First-principles data

[SG4] monoclinic CaMgAgAu (Cm, no. 8): theoretical E_g = 0.0 eV
[M08-SO] 3R-silver indium oxide (remark: doubtful: the step to a band edge, which was taken from another method's bands, may not hold here): theoretical E_g = 4.4 eV; vs experiment: band gap = 1.9 eV (α, delafossite)
[HISS] hexagonal baria (BaO) (P63/mmc, no. 194): theoretical E_g = 4.1 eV; vs experiment: BaO (Fm-3m): band gap = 3.9 eV
[SevenNet-0 (machine-learned potential)] orthorhombic MoCuAl (Fmmm, no. 69) (remark: doubtful: it relaxed to a cell whose proportions differ from the given one's by over 8%): bulk modulus = 139 GPa
[DFT (PBEsol)] tetragonal Sn2GeSi (P-4m2, no. 115): lowest zone-centre optic mode frequency (negative when imaginary) = 54.71 cm^-1
[r2SCAN50] CsYZnSe3 (Cmcm): V/N = 30 Å³/atom; vs experiment: volume = 29.82 Å³/atom (153 K, diffraction)
[r2SCAN+rVV10] Ba8Si3GeO16 (Pm): ΔE_f = -3.2 eV atom⁻¹
[MS1] cubic TiNbCr4 (F-43m, no. 216): ΔE_f = 0.1 eV atom⁻¹
[r2SCAN meta-GGA] orthorhombic NH4At (Imm2, no. 44): lowest zone-centre optic mode frequency (negative when imaginary) = -111.4 cm^-1, mean electronic dielectric constant ε_∞ = 3.085, n_∞ (orientational average) = 1.756
[PET-OMAD-S (machine-learned potential)] LaCdSi (I41md): V/N = 24 Å³/atom
[r2SCAN meta-GGA] La4SnGe3 (Cm): lattice parameter along the a axis = 9.405 angstrom, cell length b = 8.412 angstrom, c = 6.216 angstrom, mass per unit volume = 6.513 g cm⁻³, average nearest-neighbour interatomic distance = 2.976 angstrom, conventional unit-cell parameter β = 112.3 degrees
[GW (G0W0@r2SCAN)] trigonal Pb2ZnI6 (P-31m, no. 162): theoretical direct gap E_g,dir = 3.621 eV
[DFT (PBEsol)] MgGa2SiN4 (Pmm2): V/N = 11 Å³/atom
[DFT (PBEsol)] Y2CoNiB2N2 (P-4m2): theoretical E_g = 0.0 eV
[HSEsol+SOC] hexagonal Y2Ni2Te (P-6m2, no. 187), +2% biaxial strain in (0001), no Poisson relaxation: theoretical E_g = 0.0 eV
[DFT (PBEsol)] ScPdP (P-62m): V/N = 15 Å³/atom